{"formula": "B2 AlIr", "sg": "Pm3̄m", "xc": "v2-sregTM", "calculated band gap [eV]": 0.0}
{"formula": "InCdZn₂Ca₂Ba", "sg": "R3m", "case": "superlattice with 1/1 periodicity", "xc": "HSEsol", "calculated band gap [eV]": 0.0}
{"formula": "SnCuU", "sg": "P6₃/mmc", "xc": "hybrid DFT (HSE06)", "calculated band gap [eV]": 0.0, "measured": "band gap = 0 eV (CaIn2 type, a metal, no gap)"}
{"formula": "GdKS₂", "sg": "R3̄m", "xc": "hybrid DFT (HSE06)", "remark": "doubtful: the k-points may have missed a band edge, or a crossing of bands", "calculated band gap [eV]": 3.1, "measured": "GdKS2 (R-3m): band gap = 3.76 eV (doped, band edge in photoluminescence excitation)"}
{"formula": "GaRhMo₆", "sg": "Pm3̄", "xc": "AM05", "calculated band gap [eV]": 0.0}
{"formula": "MnZr₄", "sg": "I4/m", "xc": "BEEF-vdW", "calculated band gap [eV]": 0.0}
{"formula": "SnPbO2", "sg": "P4mm", "case": "1 + 1 superlattice", "xc": "HSE12s", "calculated band gap [eV]": 1.0}
{"formula": "GaTeSiAs", "case": "sheet, two layers, parallel, Te over Te", "xc": "PBEsol+D3(BJ)", "calculated band gap [eV]": 0.5}
{"formula": "GeSb₂Se₄", "case": "sheet", "xc": "hybrid DFT (HSE06)", "calculated band gap [eV]": 0.4}
{"formula": "MnCu4ZnInGa", "sg": "P4mm", "case": "2 + 2 superlattice", "xc": "HISS", "calculated band gap [eV]": 0.0}
{"formula": "chalcopyrite MgSiSb₂", "xc": "RS-DDH", "calculated band gap [eV]": 1.4}
{"formula": "AlNb", "sg": "I4₁/amd", "xc": "DFT (r2SCAN)", "calculated band gap [eV]": 0.0}
{"formula": "Pt₂SnZrS₂Se₆", "sg": "Pm", "case": "superlattice with 2/2 periodicity", "xc": "HSE12s", "calculated band gap [eV]": 1.0}
{"formula": "Po₂Bi₂S", "case": "sheet, bilayer, parallel stacking, Po over Po", "xc": "MS0", "calculated band gap [eV]": 0.4}
{"formula": "ordered Mg₀.₅Zn₀.₅S", "sg": "P3m1", "case": "superlattice with 1/1 periodicity", "xc": "DFT (r2SCAN)", "calculated band gap [eV]": 3.0}
{"formula": "ordered Zr₀.₅Ti₀.₅Ni₂", "sg": "Cmmm", "xc": "rSCAN", "calculated band gap [eV]": 0.0}
{"formula": "RhCuCo₄Ti₂", "sg": "P4/mmm", "case": "superlattice with 1/1 periodicity", "xc": "TM", "calculated band gap [eV]": 0.0}
{"formula": "PbSeS", "sg": "P2₁2₁2", "case": "superlattice with 2/2 periodicity", "xc": "GW (G0W0@HSE06)", "calculated band gap [eV]": 1.1}
{"formula": "A15 V3Si", "sg": "Pm-3n", "xc": "PBEsol+DMFT", "calculated band gap [eV]": 0.0, "measured": "band gap = 0 eV (a metal, no gap)"}
{"formula": "ordered Os₄Al₀.₅Ga₀.₅", "sg": "P4/m", "case": "superlattice with 1/1 periodicity", "xc": "r²SCAN+rVV10", "calculated band gap [eV]": 0.0}
{"formula": "MoPdNi2Ge2", "sg": "P4mm", "xc": "hybrid DFT (HSE06)", "calculated band gap [eV]": 0.0}
{"formula": "V2CSn MAX phase", "sg": "P63/mmc", "xc": "hybrid DFT (HSE06)", "calculated band gap [eV]": 0.0}
{"formula": "MgCaSbH", "sg": "P6̄m2", "xc": "hybrid DFT (HSE06)", "calculated band gap [eV]": 1.6}
{"formula": "LaCaTeSe", "sg": "P4/mmm", "case": "superlattice with 3/3 periodicity", "xc": "hybrid DFT (HSE06)", "calculated band gap [eV]": 0.0}
{"formula": "ErCsS₂", "sg": "R3̄m", "xc": "hybrid DFT (HSE06)", "calculated band gap [eV]": 3.0}
{"formula": "CsRbZn2P2", "sg": "P-3m1", "xc": "hybrid DFT (HSE06)", "calculated band gap [eV]": 1.3}
{"formula": "SnCeO₄", "sg": "P4/mmm", "case": "superlattice with 1/1 periodicity", "xc": "r²SCAN+D3(BJ)-ATM", "calculated band gap [eV]": 1.2}
{"formula": "NbSeS", "sg": "C2/m", "xc": "r²SCAN+D3(BJ)", "calculated band gap [eV]": 0.0}
{"formula": "In₂NiAg", "sg": "P6̄m2", "xc": "HSE12", "calculated band gap [eV]": 0.0}
{"formula": "Ru₄HgCdP₂", "sg": "Amm2", "case": "superlattice with 1/1 periodicity", "xc": "DFT (LDA)", "calculated band gap [eV]": 0.0}
{"formula": "Ti₃GeN", "sg": "Cmcm", "xc": "HISS+SOC", "calculated band gap [eV]": 0.0}
{"formula": "Sr2AgMg", "sg": "P21/m", "xc": "hybrid DFT (HSE06)", "calculated band gap [eV]": 0.0}